Computed values

GeSi$_{3}$O$_{8}$ (space group P2/m, monoclinic) (biaxially strained by +1% in the (010) plane) was studied in GGA-PBEsol, where its unit-cell parameter a equals 4.290 Å, its unit-cell edge length b equals 2.715 Å, its c equals 8.606 Å, its density equals 4.719 g/cc, its mean nearest-neighbour distance equals 1.793 Å and its minimum distance from Ge to its nearest neighbors equals 1.841 Å.
VAlO3 (space group R32) (+0.5% biaxial strain in the (0001) plane) was studied in GGA-PBEsol, where its unit-cell parameter a equals 4.943 Å, its c equals 13.13 Å, its density equals 4.516 g/cc, its mean nearest-neighbour distance equals 1.920 Å, its minimum distance from V to its nearest neighbors equals 1.962 Å and its longest V bond length in the first coordination shell equals 2.063 Å.
Experiment gives CdIn2Te4 (I-4) a = 6.205, c = 12.4 Å (thiogallate) and a density of 5.9 g/cm³ (defect chalcopyrite). Within GGA-PBE, defect chalcopyrite cadmium indium telluride is found to have a unit-cell parameter a of 6.407 Å, a c of 12.70 Å, a density of 5.431 g/cc and a mean nearest-neighbour distance of 2.852 Å.
Within GGA-PBE, Co$_{3}$NiSi$_{8}$ (space group R$\bar{3}$m, rhombohedral) ([1$\bar{1}$00] axis strained uniaxially by -3%) is found to have a unit-cell parameter a of 3.720 Å, a c of 37.57 Å, a density of 4.990 g/cc, a mean nearest-neighbour distance of 2.293 Å, a minimum distance from Co to its nearest neighbors of 2.279 Å and a longest Co bond length in the first coordination shell of 2.341 Å.
A sheet of CuI was studied in GGA-PBE, where its unit-cell parameter a equals 4.119 Å, its mean nearest-neighbour distance equals 2.679 Å, its geometric thickness (center to center of the outermost atoms) equals 3.427 Å, its minimum distance from I to its nearest neighbors equals 2.679 Å and its longest I bond length in the first coordination shell equals 2.679 Å.
TiWRh2 (space group P4/mmm) was studied in GGA-PBEsol, where its unit-cell parameter a equals 2.782 Å, its c equals 7.458 Å, its density equals 12.58 g/cc, its mean nearest-neighbour distance equals 2.707 Å, its minimum distance from Ti to its nearest neighbors equals 2.704 Å and its longest Ti bond length in the first coordination shell equals 2.782 Å.
Within r²SCAN, ZnPbSSe (space group P3m1, trigonal) (P = 1.5 GPa) is found to have a unit-cell parameter a of 4.008 Å, a c of 7.845 Å, a density of 5.836 g/cc, a mean nearest-neighbour distance of 2.485 Å and a Pb-site bond length averaged over the 4 nearest neighbours of 2.863 Å.
Cd$_{2}$ZnN$_{2}$ (space group I4/mmm, tetragonal) ([110] axis strained uniaxially by +0.75%) was studied in GGA-PBEsol, where its unit-cell parameter a equals 3.382 Å, its c equals 12.68 Å, its density equals 7.289 g/cc, its mean nearest-neighbour distance equals 2.059 Å, its minimum distance from Zn to its nearest neighbors equals 1.839 Å and its longest Zn bond length in the first coordination shell equals 1.839 Å.
Within r²SCAN, Ta2NbCN2 (space group Pm) (+0.75% uniaxial strain along [010]) is found to have a unit-cell parameter a of 5.203 Å, a unit-cell edge length b of 2.949 Å, a c of 5.280 Å, a density of 11.65 g/cc, a mean nearest-neighbour distance of 2.092 Å and a minimum distance from N to its nearest neighbors of 2.032 Å.
Within GGA-PBE, IrAgCdSn (space group P2$_{1}$, monoclinic) (biaxially strained by -1.6% in the (100) plane) is found to have a unit-cell parameter a of 5.275 Å, a unit-cell edge length b of 5.292 Å, a c of 5.454 Å, a density of 11.67 g/cc, a mean nearest-neighbour distance of 2.709 Å and a minimum distance from Ag to its nearest neighbors of 2.676 Å.
Within GGA-PBE, Pt$_{4}$NiSi$_{5}$ (space group P3m1, trigonal) is found to have a unit-cell parameter a of 3.785 Å, a c of 12.91 Å, a density of 10.16 g/cc and a mean nearest-neighbour distance of 2.403 Å.
Ta$_{3}$V$_{3}$B$_{8}$ (space group Cm, monoclinic) (biaxially strained by -3.6% in the (001) plane) was studied in r²SCAN, where its unit-cell parameter a equals 13.51 Å, its unit-cell edge length b equals 2.945 Å, its c equals 6.500 Å, its density equals 10.29 g/cc, its mean nearest-neighbour distance equals 1.963 Å and its minimum distance from Ta to its nearest neighbors equals 2.272 Å.
Within r²SCAN, GeBi$_{2}$Se$_{2}$Te$_{2}$ (space group I$\bar{4}$m2, tetragonal) is found to have a unit-cell parameter a of 6.004 Å, a c of 12.10 Å, a density of 6.882 g/cc and a mean nearest-neighbour distance of 2.950 Å.
Mn₂K₅RbO₇ (space group Pc) was studied in PBE+U, where its unit-cell parameter a equals 6.643 Å, its unit-cell edge length b equals 9.344 Å, its c equals 11.10 Å and its lattice parameter β (conventional cell) equals 121.8 °.
MnZnAsF (space group P3m1) (at 6 GPa) was studied in GGA-PBEsol, where its unit-cell parameter a equals 4.149 Å, its c equals 4.668 Å, its density equals 5.112 g/cc, its mean nearest-neighbour distance equals 2.332 Å and its Mn-site bond length averaged over the 5 nearest neighbours equals 2.371 Å.
SnGe (space group P6$_{3}$mc, hexagonal) was studied in GGA-PBEsol, where its unit-cell parameter a equals 4.311 Å, its c equals 7.092 Å, its density equals 5.567 g/cc, its mean nearest-neighbour distance equals 2.643 Å, its minimum distance from Sn to its nearest neighbors equals 2.643 Å and its longest Sn bond length in the first coordination shell equals 2.657 Å.
Within rev-vdW-DF2, WMo3O12 (space group Pm) (+1.5% biaxial strain in the (001) plane) is found to have a unit-cell parameter a of 3.927 Å, a unit-cell edge length b of 3.777 Å, a c of 13.84 Å, a density of 5.367 g/cc, a mean nearest-neighbour distance of 1.782 Å and a minimum distance from Mo to its nearest neighbors of 1.681 Å.
Within GGA-PBE, PbNbCSn (space group P3m1, trigonal) is found to have a unit-cell parameter a of 3.407 Å, a c of 8.822 Å, a density of 8.067 g/cc, a mean nearest-neighbour distance of 2.326 Å, a minimum distance from Nb to its nearest neighbors of 1.948 Å and a longest Nb bond length in the first coordination shell of 1.948 Å.
When unstrained Cu4O3 (I41/amd) is measured, a = 5.837, c = 9.932 Å. When unstrained Cu4O3 (paramelaconite, tetragonal, I41/amd) is measured, the density is 6.04 g/cm³. Cu$_{4}$O$_{3}$ (space group I4$_{1}$/amd, tetragonal) (biaxially strained by +3.6% in the (001) plane) was studied in LDA, where its unit-cell parameter a equals 5.937 Å, its c equals 9.334 Å, its density equals 6.101 g/cc, its mean nearest-neighbour distance equals 1.842 Å, its minimum distance from O to its nearest neighbors equals 1.807 Å and its longest O bond length in the first coordination shell equals 1.975 Å.
Experiment gives AgTaO3 (perovskite type) a density of 9.244 g/cm³ (X-ray cell volume). silver tantalate (space group R$\bar{3}$c, rhombohedral) was studied in GGA-PBEsol, where its unit-cell parameter a equals 5.478 Å, its c equals 13.82 Å, its density equals 9.344 g/cc, its mean nearest-neighbour distance equals 2.066 Å, its minimum distance from Ta to its nearest neighbors equals 1.992 Å and its longest Ta bond length in the first coordination shell equals 1.992 Å.
Nb$_{4}$AlSiC$_{2}$ (space group Pm, monoclinic) (P = 20 GPa) was studied in GGA-PBEsol, where its unit-cell parameter a equals 4.642 Å, its unit-cell edge length b equals 2.999 Å, its c equals 7.376 Å, its density equals 7.364 g/cc, its mean nearest-neighbour distance equals 2.171 Å and its avg. 1NN shell distance (Nb site) equals 2.175 Å.
VFe$_{2}$Sn (space group I4/mmm, tetragonal) was studied in GGA-PBE, where its unit-cell parameter a equals 4.317 Å, its c equals 5.859 Å, its density equals 8.556 g/cc, its mean nearest-neighbour distance equals 2.609 Å, its minimum distance from V to its nearest neighbors equals 2.609 Å and its longest V bond length in the first coordination shell equals 3.053 Å.
Within LDA, BaCaSn$_{2}$O$_{6}$ (space group P4/mmm, tetragonal) (biaxially strained by -1.6% in the (001) plane) is found to have a unit-cell parameter a of 3.974 Å, a c of 8.142 Å, a density of 6.595 g/cc, a mean nearest-neighbour distance of 2.159 Å, a minimum distance from O to its nearest neighbors of 1.988 Å and a longest O bond length in the first coordination shell of 2.073 Å.
In experiments on unstrained FeOF (rutile, P42/mnm), the density is 4.56 g/cm³ (X-ray density, X-ray cell). iron oxyfluoride (space group Pmn2$_{1}$, orthorhombic) (biaxially strained by -3.6% in the (001) plane) was studied in r²SCAN, where its unit-cell parameter a equals 2.905 Å, its unit-cell edge length b equals 4.465 Å, its c equals 4.884 Å, its density equals 4.763 g/cc, its mean nearest-neighbour distance equals 1.916 Å and its minimum distance from O to its nearest neighbors equals 1.845 Å.
BaCaTi$_{2}$O$_{6}$ (space group P4/mmm, tetragonal) (biaxially strained by -1.6% in the (110) plane) was studied in GGA-PBE, where its unit-cell parameter a equals 3.940 Å, its c equals 7.763 Å, its density equals 5.087 g/cc, its mean nearest-neighbour distance equals 2.097 Å, its minimum distance from Ti to its nearest neighbors equals 1.881 Å and its longest Ti bond length in the first coordination shell equals 2.001 Å.
Within GGA-PBEsol, TaNbB2 (space group Amm2) (+3% uniaxial strain along [100]) is found to have a unit-cell parameter a of 3.243 Å, a unit-cell edge length b of 3.240 Å, a c of 8.629 Å, a density of 10.82 g/cc, a mean nearest-neighbour distance of 2.169 Å and a minimum distance from Ta to its nearest neighbors of 2.405 Å.
Within GGA-PBEsol, SnSi$_{3}$CGe$_{3}$ (space group Amm2, orthorhombic) ([010] axis strained uniaxially by +1%) is found to have a unit-cell parameter a of 3.641 Å, a unit-cell edge length b of 8.300 Å, a c of 9.748 Å, a density of 4.880 g/cc, a mean nearest-neighbour distance of 2.231 Å and a minimum distance from Ge to its nearest neighbors of 2.391 Å.
As measured, TiS (P-6m2) has a = 3.287, c = 3.21 Å (powder). As measured, TiS (hexagonal, P63/mmc) has a density of 4.46 g/cm³ (theoretical density). Within GGA-PBEsol, titanium monosulfide (space group P$\bar{6}$m2, hexagonal) is found to have a unit-cell parameter a of 3.222 Å, a c of 3.187 Å, a density of 4.633 g/cc and a mean nearest-neighbour distance of 2.449 Å.
MoFe$_{3}$B$_{3}$ (space group Cmcm, orthorhombic) was studied in GGA-PBE, where its unit-cell parameter a equals 2.996 Å, its unit-cell edge length b equals 8.253 Å and its c equals 10.47 Å.
Within GGA-PBE, PtSiCSn (space group P3m1, trigonal) (P = 6 GPa) is found to have a unit-cell parameter a of 3.242 Å, a c of 13.96 Å, a density of 9.252 g/cc, a mean nearest-neighbour distance of 2.127 Å, a minimum distance from Sn to its nearest neighbors of 2.091 Å and a longest Sn bond length in the first coordination shell of 2.734 Å.
Within PBE+D3(BJ), AlBN$_{2}$ (space group Amm2, orthorhombic) is found to have a unit-cell parameter a of 5.994 Å, a unit-cell edge length b of 2.768 Å, a c of 15.03 Å, a density of 2.629 g/cc and a mean nearest-neighbour distance of 1.563 Å.
Measurements on AlB2 (P6/mmm) find a = 3.006, c = 3.252 Å (AlB2 type, hP3) and a density of 3.19 g/cm³ (298 K). AlB2 (space group P6/mmm) was studied in GGA-PBEsol, where its unit-cell parameter a equals 2.999 Å, its c equals 3.263 Å, its density equals 3.175 g/cc and its mean nearest-neighbour distance equals 1.948 Å.